Simulation summary

B2PSb (space group R3m), (11-20) surface, 3.5 Å film
functional: HSE06
computed smallest direct gap: 1.968 eV

Ni3Zn4 (space group P63/m, #176), gold-on-zinc substitution (Au_Zn) (next to 9 Ni and 3 Zn), 1 of 16 replaced
functional: WC
remark: doubtful: it includes the strain energy of another functional's geometry
substitution energy: 0.61 eV

Se8SnTaZr2 (space group Pm, #6)
functional: r²SCAN+D3(BJ)
lattice constant a: 9.027 Å
lattice constant b: 3.708 Å
lattice constant c: 9.033 Å
density: 6.132 g/cm³
mean distance to the nearest neighbour: 2.639 Å
β of the conventional cell: 93.82 °

Si2Y (space group P6/mmm, #191), gadolinium-on-yttrium substitution (Gd_Y), 1 of 8 replaced
functional: PBEsol
density of states within about 0.4 eV of the Fermi level: 0.537 states/eV per atom
spin polarisation near the Fermi level: -2.44 %
net spin moment of the cell: 6.658 μB
largest spin moment on one atom: 6.880 μB

Hf3PtS8 (space group C2/m), As substituting for S (site 3 of 4), 1 in 24
functional: HSE06+D3(BJ)
remark: doubtful: it includes the strain energy of another functional's geometry
substitution energy: 2.49 eV

S7Sc5 (space group C2/m, #12), neutral sulfur monovacancy (V_S) (site 2 of 4), 36-atom supercell
functional: HISS
density of states within about 0.4 eV of the Fermi level: 0.177 states/eV per atom

Mo2V5(100) surface (space group C2/m, #12), slab thickness = 9.0 Å
functional: vdW-DF2
work function: 4.17 eV

Nb3Pt4Si4Ta (space group Pm, #6)
functional: r2SCAN
density of states within about 0.4 eV of the Fermi level: 0.515 states/eV per atom
energy of mixing from NbPtSi and TaPtSi in the Pnma structure: -1.380 meV/atom

FeNi3PdZr (space group R3m, #160)
functional: EAM (force field)
remark: doubtful: the cell and its end members may not have kept one structure
energy of mixing from ZrFeNi4 and ZrFePd4 in the F-43m structure: 49.06 meV/atom

F3Ti (space group Pm-3m, #221), oxygen-on-fluorine substitution (O_F), 1 of 24 replaced
functional: r2SCAN
density of states within about 0.4 eV of the Fermi level: 0.382 states/eV per atom
spin polarisation near the Fermi level: 99.64 %
net spin moment of the cell: 7 μB
largest spin moment on one atom: 0.813 μB

Zn5SeTe4 (space group I-4m2), (100) surface, 4.2 Å film
functional: vdW-DF2
electron affinity: 3.92 eV

zinc-blende AlSb
functional: GW (G0W0@r²SCAN)
computed widest gap near the Fermi level: 1.651 eV
computed gap between filled and empty levels: 1.651 eV
observed: band gap 1.6 eV (zincblende, 0 K)

MnO2, (001) film, about 10 Å thick
functional: r2SCAN
remark: not the ground state
ionization potential: 7.31 eV

Al4AuPd(101) surface (space group P4/mmm, #123), slab thickness = 10.3 Å
functional: LDA
work function: 4.29 eV

Au8Ti (space group I4/mmm, #139)
functional: r2SCAN
formation energy: -0.11 eV per atom

V4N3 (space group I4/mmm), Fe substituting for V (5-fold site), 1 in 20
functional: BEEF-vdW
remark: doubtful: it includes the strain energy of another functional's geometry
substitution energy: 2.03 eV

CoMo5Ta6(001) surface (space group Immm, #71), slab thickness = 6.7 Å
functional: r²SCAN+rVV10
work function: 4.96 eV

As3Ca2Rh4Ti (space group P-4m2, #115), neutral rhodium self-interstitial (Rh_i), 30-atom supercell, referenced to the pure elements
functional: r2SCAN
formation energy: 1.41 eV

HfIr4TiZn2 (space group P4/mmm, #123)
functional: r2SCAN
remark: doubtful: the average over energy may be far from the value at the Fermi level itself, and can even change the other way
density of states within about 0.4 eV of the Fermi level: 0.181 states/eV per atom

Cd3Hg2S4Se(100) surface (space group I-4m2, #119), slab thickness = 6.3 Å
functional: HSE06
computed smallest direct gap: 1.830 eV

CoCuIn (space group Cmcm, #63), gold-on-cobalt substitution (Au_Co), 1 of 8 replaced
functional: r2SCAN
density of states within about 0.4 eV of the Fermi level: 0.495 states/eV per atom
spin polarisation near the Fermi level: -5.17 %
net spin moment of the cell: 1.63 μB
largest spin moment on one atom: 1.767 μB

BaSrCu2S2F2 (space group P4mm), neutral Cu vacancy, 32-atom cell, from the pure elements
functional: WC
remark: doubtful: it includes the strain energy of another functional's geometry
formation energy: 0.56 eV

AlGaS2Se2Zn (space group P222, #16)
functional: SevenNet-l3i5 (machine-learned potential)
elastic Debye temperature: 293.2 K

orthorhombic CdO3Sn, selenium-on-oxygen substitution (Se_O) (3-fold site), 8.33% Se-doped
functional: evGW0@r²SCAN
computed widest gap near the Fermi level: 1.511 eV
computed gap between filled and empty levels: 1.511 eV
observed: undoped CdO3Sn (Pnma): band gap 3.0 eV (powder)